Calculated properties

- silicon monosulfide (SiS) [Cmc2$_1$], +2.25% strain along the [100] axis, no transverse cell relaxation: HSE06+D3(BJ) (remark: doubtful: the cells may differ in a second way, such as a distortion that only some of them made, so their differences needn't come from the stated change) calculated band gap 0.66 eV
- silicon tetrachloride (SiCl$_4$) [C2/c]: r2SCAN+D3(BJ) (remark: doubtful: two programs disagree under rev-vdW-DF2) calculated band gap 6.33 eV
- RbIrSbO$_6$ [P312], +1.8% shear deformation between [11-20] and [0001]: vdW-DF-C09 calculated band gap 0.00 eV
- Ga$_2$SeS [P2/m]: GW (G0W0@r2SCAN) calculated band gap 2.31 eV
- TaTiW2Mo2 [I4/mmm]: HSE06 calculated band gap 0.00 eV
- TaRh [Pm-3m], on the lattice of ScRh: PBEsol calculated band gap 0.00 eV [measured: unstrained TaRh (phase not stated): band gap 0 eV (a metal, no gap)]
- monoclinic copper germanium sulfide [Cc]: HSE06 calculated band gap 1.21 eV [measured: band gap 1.59 eV (exciton photoluminescence)]
- Ba$_2$HfOS$_3$ [Immm], (001) plane strained biaxially by +1%, remaining dimensions unchanged: HSE06 calculated band gap 2.66 eV
- CmSe$_2$ [Fm-3m]: HSE03 calculated band gap 0.00 eV
- Mn$_2$ClI$_5$ [Amm2]: PBEsol+DMFT calculated band gap 0.00 eV
- Ni$_4$In$_2$SnSb [Pm]: PBEsol+DMFT calculated band gap 0.00 eV
- AgCu [P4/mmm], ε_[100] = +2%, uniaxial: HSE06 calculated band gap 0.00 eV
- Zn$_2$PbTe$_4$ [I-42m], cell parameters taken from Zn$_2$GeTe$_4$: HSE06 calculated band gap 0.00 eV
- ZrPt$_2$S$_4$Se$_2$ [P3m1]: r2SCAN+rVV10 calculated band gap 0.51 eV
- WNiRu [Cmmm]: r2SCAN calculated band gap 0.00 eV
- TiH$_4$ [C2/c], external pressure of 2 GPa: HSE06+D3(BJ) calculated band gap 0.00 eV
- CaH2Se2 [P-3m1], on the lattice of CaH2S2: HSE06 calculated band gap 3.49 eV
- NiPdSn$_2$O$_8$ [Imm2]: PBEsol calculated band gap 0.00 eV
- copper cadmium tin selenide (Cu$_2$CdSnSe$_4$) [Amm2]: HSE06 calculated band gap 0.00 eV [measured: Cu2CdSnSe4 (I-42m): band gap 0.96 eV]
- C$_6$H$_2$B$_2$Cl$_2$S$_4$ [P-1]: r2SCAN+D3(BJ) calculated band gap 3.32 eV
- Ag$_2$CuPS$_4$ [C2]: DD-RSH-CAM calculated band gap 2.74 eV
- VMo$_2$Si$_3$C$_6$ [P3m1], ε_[1-100] = +1%, uniaxial: HSE06 calculated band gap 0.00 eV
- TaPtS$_2$Se$_2$ [P2/m], external pressure of 2 GPa: HSE06+D3(BJ) calculated band gap 0.00 eV
- CaSb [P6$_3$/mmc], +3% biaxial strain parallel to (0001): HSE06 calculated band gap 0.00 eV
- Sn$_5$STe$_4$ [Imm2]: r2SCAN+rVV10 calculated band gap 0.20 eV
- Ag$_3$AuO$_6$ [P1]: HSE12 calculated band gap 2.16 eV
- Ti6RuBi [Pm-3], at 6 GPa: HSE06 calculated band gap 0.00 eV
- 1T-HfSe2 [P-3m1], +3.38% shear strain between [11-20] and [1-100]: GW (G0W0@HSE06) calculated band gap 1.29 eV [measured: unstrained HfSe2 (P-3m1): band gap 1.13 eV]
- lead zirconate (PbZrO$_3$) [P2$_1$/m]: HSE06 calculated band gap 3.90 eV
- ScSiS$_3$ [R-3]: HSE06+D3 calculated band gap 2.09 eV
- LiCrSe$_2$ [R-3m]: r2SCAN+SOC calculated band gap 0.78 eV
- K$_2$TaBr$_6$ [Fm-3m]: MS2 calculated band gap 0.00 eV